First-principles data

| crystal | symmetry | system | method | remark | E_f [eV per atom] | experiment |
|---|---|---|---|---|---|---|
| Fe4Se3S | - | free-standing 2D crystal | WC | doubtful | -0.35 | - |
| Sn2GeSi | No. 160 | - | DFT-PBEsol | - | 0.17 | - |
| YSc3B8 | No. 191 | - | DFT-PBEsol | - | -0.80 | - |
| Ni2GeSi | No. 26 | - | DFT-PBEsol | doubtful: it includes the strain energy of another functional's geometry | -0.43 | - |
| In4GaAs3Sb2 | No. 8 | - | MACE-MPA-0 (machine-learned potential) | - | -0.19 | - |
| beta-FeB | Pnma | - | PET-OMat-S (machine-learned potential) | - | -0.37 | formation enthalpy = -71.2 kJ/mol (powder, 298 K) |
| Cs2Mg2Br3I3 | No. 187 | - | DFT-PBEsol | - | -1.63 | - |
| MoW3Se2Te6 | - | sheet | DFT (LDA) | - | -0.08 | - |